Computed values

With r2SCAN, we obtain for the (11-20) surface of In2PSb (space group P3m1) (8.9 Å film) a mean nearest-neighbor separation of 2.601 Å, a slab thickness d between the centres of the outermost atoms of 7.654 Å and a shortest nearest-neighbor distance of 2.503 Å.
With rev-vdW-DF2, we obtain for a neutral W-on-Te antisite (site 3 of 4) in W3MoTe8 (space group P-6m2) (36-atom cell) a mean outward relaxation of the nearest neighbours around the defect of -0.276 Å and a largest displacement magnitude among host-lattice atoms of 0.277 Å.
With WC, we obtain for the (101) CaCdF₄ surface (space group #123) (slab thickness = 12.7 Å) (remark: doubtful: it includes the strain energy of another functional's geometry) a surface energy per unit area of 0.42 J/m².
Calculations on a sheet of CdCl₂ (space group #166) (4-layer) with r2SCAN+D3(BJ) yield a computed energy band gap of 4.20 eV. When bulk CdCl2 (R-3m) is measured, the band gap is 6.4 eV (single crystal, near-normal-incidence reflectance).
With HSE06@PBE, we obtain for the (110) surface of Cs2Au2Br3Cl3 (space group Fmm2) (4.0 Å film) (remark: doubtful: the k-mesh, or the interpolation on it, may be too coarse) a computed E_g^dir of 2.295 eV.
With HSE06, we obtain for Si₃Ge₂Sn (space group #44) a computed energy band gap of 0.84 eV.
Calculations on Si₃Ge (space group #44) with rSCAN yield a computed maximum bandgap in the neighbourhood of the Fermi energy of 0.474 eV and a computed energy separation between the highest filled and lowest empty states of 0.474 eV.
Calculations on SnSe2 (space group Fd-3m) with PBE yield an a-axis length of 11.06 Å, a density of 5.430 g/cc, a mean nearest-neighbor separation of 2.752 Å and a shortest nearest-neighbor distance of 2.752 Å. In experiments on SnSe2 (trigonal, P-3m1), the density is 6.01 g/cm³.
With HSE06, we obtain for the (112̄0) Al₂AsSb surface (space group #160) (slab thickness = 12.7 Å) an electron affinity χ of 4.03 eV.
With r2SCAN, we obtain for the (110) surface of TiW6 (space group C2/m) (4.3 Å film) an E_vac − E_F of 4.50 eV.
With HSE06, we obtain for the (001) B1 KF surface (slab thickness = 10.6 Å) an electron affinity χ of 0.83 eV.
With MACE-MPA-0 (machine-learned potential), we obtain for Ba3ZrSn2O9 (space group P-3m1) a transverse wave speed c_T in a polycrystalline solid of 3.543 km s⁻¹ and a θ_D from the mean sound velocity of 475.8 K.
With r2SCAN, we obtain for the (101̄1) SnSb₂S₂Te₂ surface (space group #166) (slab thickness = 3.5 Å) an electron affinity χ of 4.56 eV.
Calculations on a sheet of 2H-WTe₂ (3-layer) with PBE0@PBE yield a computed energy band gap of 1.96 eV. As measured, WTe2 (6-layer polytype, Pmn21) has a band gap of 0.03 eV (film, doped, 2 layers, 10 K, ARPES).
Calculations on Pb3SnSeTe3 (space group P4/mmm) with PBE (remark: doubtful) yield a shear modulus (VRH average) of 25.37 GPa, an aggregate Young's modulus Y (VRH) of 62.94 GPa, a stiffness matrix element C11 of 73.51 GPa, a stiffness matrix element C12 of 42.64 GPa, a stiffness matrix element C13 of 6.23 GPa and a stiffness matrix element C33 of 106.5 GPa.
Calculations on MoSeTe (space group R3m) with PBE+D3(BJ) yield an incompressibility of 53 GPa.
Calculations on a sheet of MgCdCl4 (space group C2/m) (2 layers) with HSE06@PBE yield a computed E_g^dir of 5.452 eV.
With LDA, we obtain for Zr₂V₃Fe (space group #166) an average DOS within approximately ±0.4 eV of the Fermi level of 0.998 states/eV per atom.
Calculations on Zr2SnGeO8 (space group I-42m) with r2SCAN (remark: doubtful: the cell and its end members may not have kept one structure) yield a formation energy referenced to the I4̄2m phases of Zr₃GeO₈ and Sn₃GeO₈ of 23.50 meV atom⁻¹.
With PBE, we obtain for Cr substituting for Mn (site 1 of 2) in Mn4Al11 (space group P-1) (1 in 8) a net magnetic moment of the simulation cell (spin only) of 3.003 Bohr magnetons and a maximum local spin moment of 1.149 Bohr magnetons.
With PBE, we obtain for Al₆P₂SbAs₃ (space group #8) (remark: doubtful) a m_e* of 0.33 mₑ.
Calculations on the (010) HfZrO₄ surface (space group #11) (slab thickness = 7.2 Å) with PBEsol yield an electron affinity χ of 2.34 eV.
With PBEsol, we obtain for the (111) surface plane of auricupride (AuCu₃) (slab thickness = 6.4 Å) a mean nearest-neighbor separation of 2.575 Å, a slab thickness d between the centres of the outermost atoms of 4.362 Å and a shortest nearest-neighbor distance of 2.550 Å.
Calculations on a sheet of HfPtS₂Te₂ (space group #6) (2-layer) with RPBE yield a computed energy band gap of 0.00 eV.